DFT results

* MgIr2Sn2, (10-10) film, about 12 Å thick (on the ordered crystal's own axes), with Pt for the outermost Ir: optB86b-vdW WF 4.8 eV
* tetragonal Ag2Sn(100) slab (space group I4/mmm, tetragonal), 3.6-Å-thick slab: r2SCAN+SOC WF 4.2 eV
* FeAsSe (space group P21/c), (010) surface, 14.5 Å film: DFT-r2SCAN WF 4.7 eV
* rhombohedral Sr2CuSi(11-20) slab (space group R3m, rhombohedral), 8.3-Å-thick slab: MS-B86bl WF 2.6 eV
* monoclinic iridium monosilicide (IrSi) (space group P21/c, monoclinic), (010) surface plane, 15.9-Å-thick slab: DFT-PBEsol WF 4.8 eV [experiment: IrSi (Pnma): work function = 5.08 eV (photoemission in UHV)]
* L12 TiIr3(111) slab, 11.1-Å-thick slab: DFT-r2SCAN WF 5.0 eV
* monoclinic PdAu2Sn2(001) slab (space group C2/c, monoclinic), 6.6-Å-thick slab: DFT-PBEsol WF 4.2 eV
* tetragonal Zr3Se(110) slab (space group I-4, tetragonal), 7.8-Å-thick slab: r2SCAN+D3(BJ) WF 3.2 eV
* SrMg2PtGa, (100)-cut slab, film thickness ~9 Å: DFT-r2SCAN WF 3.4 eV
* Pt2Cu, (0001)-cut slab, ~13 Å thick, outermost Pt replaced by Ni: DFT-PBEsol WF 5.0 eV
* tetragonal HfTiB4(100) slab (space group I-4m2, tetragonal), 8.0-Å-thick slab: SCAN WF 4.7 eV
* Hf6In5Sb (space group Cmmm), (010) surface, 13.2 Å film: DFT-PBEsol WF 3.9 eV
* rhombohedral Sr2NiCu(11-20) slab (space group R3m, rhombohedral), 6.2-Å-thick slab: BEEF-vdW WF 3.1 eV
* CsPtF6, (11-20) film, about 8 Å thick (on the ordered crystal's own axes), with Br for the outermost F: DFT-PBEsol WF 6.2 eV
* monoclinic NbPtGe(010) slab (space group P21/m, monoclinic), 3.9-Å-thick slab: DFT-r2SCAN WF 4.6 eV
* rhombohedral PtNiO2(11-20) slab (space group R-3m, rhombohedral), 8.5-Å-thick slab: N12 (remark: not the ground state) WF 4.7 eV